Simulation summary

r²SCAN predicts that barium zinc pyrophosphate (BaZnP2O7) [No. 2] has a V/N of 13.1 Å^3/atom. As measured, it has a volume of 13.01 Å³/atom (diffraction). r2SCAN+D4 predicts that α-mercurous molybdate [No. 15] (remark: without LO-TO splitting) has a highest Γ-point phonon frequency of 894 cm⁻¹. r2SCAN+rVV10 predicts that BeHfTe [No. 129] has a formation energy from the elements of -0.06 eV per atom. r²SCAN predicts that Ir4Al13 [No. 12] has a total magnetic moment per atom of 0.00 μB per atom. r2SCAN for the defects, against the other code's G0W0 band edges gives CaFe2O4-type strontium yttrium oxide a p-type Fermi-level pinning energy relative to the G₀W₀ valence band maximum of 1.30 eV and an n-type doping limit below the G0W0 CBM of 0.57 eV. the study of a defect in HSE06 (with r2SCAN's lattice and size correction) gives vanadium substituting for gallium in BaGa4O7 [No. 15] a donor ionisation energy EC − ED calculated with HSE06 of 1.52 eV and a HSE06 depth of the defect's deepest level from the nearer band edge of 1.52 eV. r²SCAN gives CaSO4 [P6222] a formation energy from the elements of -2.38 eV per atom. When it is measured, the formation enthalpy is -339.4 kcal/mol (β, soluble). r²SCAN predicts that AgMoO2(PO4) [No. 14] has a total magnetic moment per atom of 0.00 μB per atom. r²SCAN predicts that HZO (HfZrO4) [No. 14] has an electronic contribution to the dielectric constant from r2SCAN of 4.70. r²SCAN predicts that LaSi2P6 [No. 36] has an electronic contribution to the dielectric constant from r2SCAN of 11.03. r²SCAN gives NaGeSbTe3 [No. 156] a density ρ of 5.49 g/cc, a ΔE vs. competing phases of 34 meV/atom and an atomization energy per atom of 2.74 eV per atom. Experiment gives Ge0.5Na0.5Sb0.5Te1.5 (alloy, cubic, Fm-3m) a density of 5.64 g/cm³ (calculated from lattice parameters; quenched, metastable). r²SCAN predicts that HfTiIr [No. 74] has a density ρ of 13.50 g/cc, a ΔE vs. competing phases of -31 meV/atom, an atomization energy per atom of 6.90 eV per atom and a Fermi-level density of states of 0.67 per eV per atom. r²SCAN gives the (301) surface of ZrNi4Ge2 [P42/mnm] (no spin) a work function Φ of 4.44 eV. r2SCAN+rVV10 gives Hg8Cd3RhTe8S4 [No. 8] a K0 of 34 GPa. r²SCAN gives HfBe5 [P6/mmm] a total magnetic moment per atom of 0.00 μB per atom. r2SCAN+rVV10 predicts that MgCdS2 [No. 115] has a shear modulus of 18 GPa and a Young's modulus (Y) of 50 GPa. r²SCAN gives Cu as a dilute alloying solute in Ru3Rh13 [No. 38] a solution energy of Cu of 0.04 eV, a Cu solution enthalpy at saturation of 0.04 eV, a ΔV per Cu atom of -1.3 Å3 and a heat of solution at saturation minus that from the element of 0.00 eV. r²SCAN gives Zr3ZnS [No. 63] a total magnetic moment per atom of 0.00 μB per atom. r²SCAN predicts that NdPtSi [No. 109] has a formation energy from the elements of -1.24 eV per atom. HSE06 gives LiAgMgI4 [No. 82] a bulk modulus calculated with the HSE06 hybrid functional of 10 GPa, a G_HSE06 of 5 GPa and an elastic modulus E at the HSE06 level of 13 GPa. the study of a defect (r2SCAN, against HSE06's band edges) predicts that V on Ag's site in Ag3Cu3P2S8 [P1] has an E_f(defect) at EF = (EV + EC)/2 for the most favorable chemical potentials of 2.44 eV. r2SCAN+rVV10 predicts that Hg3BeTe4 [No. 215] has a V/N of 31.2 Å^3/atom. r²SCAN gives a LiPt2(211) slab [No. 227] a γ_surf of 1.45 J/m2. G0W0 with the Bethe-Salpeter equation (from r2SCAN) predicts that double perovskite Sr2ScSbO6 [No. 14] has a calculated G0W0+BSE optical gap of 6.13 eV, a lowest direct exciton energy (G0W0+BSE) of 6.14 eV and a calculated excitonic binding energy entering the optical bandgap of 0.54 eV. r²SCAN gives Ca3Pt2Bi3 [No. 63] a V/N of 26.2 Å^3/atom. r²SCAN predicts that a (121) slab of ytterbium(II) chloride (YbCl2) [No. 61] has an ionization potential of 2.94 eV. RPBE predicts that a Pt4Ag(121) slab [No. 87] (slab: large) has a DFT-RPBE adsorption energy E_ads of H of -0.47 eV, a DFT-RPBE adsorption energy E_ads of S of -1.604 eV and a RPBE adsorption energy difference E_ads(H) − E_ads(S) of 1.13 eV. r2SCAN+rVV10 predicts that MgTi4Co5 [P4/mmm] (remark: the magnetic order is undecided) has a total magnetic moment per atom of 0.32 μB per atom. the study of adsorption in the RPA (on RPBE's orbitals and structures) predicts that a Nb4ZnGaC2(0001) slab [No. 187] has an E_top − E_other for CO (RPA, most favorable other site) of 0.74 eV. r2SCAN+rVV10 gives B2S2O9 [C2] a V/N of 10.4 Å^3/atom. r2SCAN+rVV10 predicts that a BaZr(AsO4)2(11-2) slab [No. 12] has a γ_surf of 0.76 J/m2. r²SCAN predicts that a Hf2Co2Zn(112) slab [No. 71] has a γ_surf of 2.01 J/m2.